Computed values

When B2Mn3 [Cmmm, No. 65] is calculated with DFT (r2SCAN), the magnetization M is 0.0 Bohr magnetons per atom.
When Ru2Sb2Sr [I4/mmm, No. 139] is calculated with DFT (r2SCAN), the magnetization M is 0.0 Bohr magnetons per atom.
We ran AFQMC on the volume (with the RPA's size correction) on MgBe6C2N2 [R-3m] and found that its AFQMC atomic volume is 7.19 A^3/atom, its relative change in cell volume on going from DFT to auxiliary-field QMC is 0.8 % and its auxiliary-field QMC bulk modulus B is 199 GPa.
When Co3Ni4Pt [Amm2] is calculated with DFT (r2SCAN), the V/N is 11 A^3/atom.
We ran DFT (r2SCAN) on Mn2Pd3S6 [R-3m, No. 166] and found that its maximum magnetic moment on an individual atom is 3.85 μ_B, its saturation magnetization is 0.40 T, its abs(P(EF)) is 100 % and its E(lowest non-FM order) − E(FM) is 135 meV per magnetic atom.
When BeMgO2 [Pca2_1, No. 29] is calculated with DFT (r2SCAN), the theoretical density is 3.28 g/cm³, the signed distance to the hull of all other phases (positive above) is 47 meV per atom and the cohesive energy per atom is 5.73 eV atom⁻¹.
We ran r2SCAN+U+rVV10 on NiMo2O7 [P21/c] and found that its E_form is -1.7 eV atom⁻¹.
When SiSn2Ti5 [I4/mcm, No. 140] is calculated with DFT (r2SCAN), the E_form is -0.6 eV atom⁻¹.
We ran r2SCAN+rVV10 on AgInTe4Zr [P4_122, No. 91] and found that its magnetization M is 0.0 Bohr magnetons per atom.
We ran r2SCAN+U on Ru2VO4F2 [Pmn21] and found that its magnetization M is 0.2 Bohr magnetons per atom.
We ran DFT (r2SCAN) on Ag5SrTi3 [Cmcm, No. 63] and found that its E_form is -0.1 eV atom⁻¹.
When CuO [Cccm, No. 66] is calculated with r2SCANh, the V/N is 10 A^3/atom. As measured, CuO (C2/c) has a volume of 10.11 Å³/atom (diffraction).
We ran r2SCAN+rVV10 on Co5Al2Te3 [P63mc] and found that its E_form is -0.2 eV atom⁻¹.
When K3N5Ti3 [Cmc2_1, No. 36] (start: r²SCAN) is calculated with GW (G₀W₀@r2SCAN), the calculated electronic band gap is 3.2 eV.
We ran DFT (r2SCAN) on CIn2Ti [Cmcm, No. 63] and found that its V/N is 18 A^3/atom.
We ran DFT (r2SCAN) on Cr6Ge3Sb2SiTi6 [P31m, No. 157] and found that its calculated electronic band gap is 0.0 eV.
When AgGeLiO2 [P1, No. 1] is calculated with DFT (r2SCAN), the theoretical density is 6.43 g/cm³ and the signed distance to the hull of all other phases (positive above) is 45 meV per atom.
When Cr2IrSe5 [P-1, No. 2] is calculated with r2SCAN+rVV10, the E_form is -0.6 eV atom⁻¹.
When Dy2ScGe2 [P4/mbm] (compare: mixture) is calculated with LDA against the same mixture, the formation energy with respect to competing phases (LDA) is 3 meV per atom.
We ran DFT (r2SCAN) on Cu2O5V [P-1, No. 2] (no spin) and found that its theoretical density is 4.61 g/cm³, its cohesive energy per atom is 4.77 eV atom⁻¹ and its DOS at the Fermi level is 0.444 per eV per atom.
When GaO4Zr [C2/m, No. 12] is calculated with DFT (r2SCAN), the magnetization M is 0.0 Bohr magnetons per atom.
When the (001) face of BiN11Ti11 [I4/mmm, No. 139] is calculated with DFT (r2SCAN), the vacuum work function is 4.5 eV.
We ran r2SCAN+U on Cu2O3V [P-3, No. 147] (remark: the magnetic order is undecided) and found that its maximum magnetic moment on an individual atom is 0.84 μ_B, its saturation magnetization is 0.04 T, its abs(P(EF)) is 21 % and its E(lowest non-FM order) − E(FM) is 4 meV per magnetic atom.
When BaCu4O5 [C2/m] is calculated with DFT (r2SCAN), the E_form is -1.2 eV atom⁻¹.
When spinel Cu2GeO4 [I4_1/amd, No. 141] is calculated with r2SCAN+U, the theoretical density is 5.88 g/cm³.
We ran DFT (r2SCAN) on AlN4TaTi [P4_122, No. 91] and found that its theoretical density is 6.79 g/cm³, its signed distance to the hull of all other phases (positive above) is 187 meV per atom and its cohesive energy per atom is 6.39 eV atom⁻¹.
We ran r2SCAN+rVV10 on ClLi [I-43d, No. 220] and found that its bulk elastic modulus is 29 GPa. Experiment gives ClLi (rocksalt, Fm-3m) a bulk modulus of 29.8 GPa (293 K).
When MnRhSi [Pnma, No. 62] is calculated with DFT (r2SCAN), the shear modulus is 77 GPa and the Young's modulus (Y) is 198 GPa.
When CoTe2 [Pbca] is calculated with r2SCAN+rVV10, the maximum magnetic moment on an individual atom is 1.14 μ_B, the saturation magnetization is 0.18 T, the abs(P(EF)) is 100 % and the E(lowest non-FM order) − E(FM) is 32 meV per magnetic atom.
We ran r2SCAN+U on AlBO5V [P2_1/c, No. 14] and found that its theoretical density is 3.34 g/cm³ and its signed distance to the hull of all other phases (positive above) is 42 meV per atom.
We ran r2SCAN+rVV10 on the (111) face of Bi2O7Tc2 [Fd-3m, No. 227] (remark: may be polar) and found that its γ_surf is 1.3 J/m^2.
We ran DFT (r2SCAN) on Ca2O5Ru [P2_12_12_1, No. 19] and found that its magnetization M is 0.0 Bohr magnetons per atom.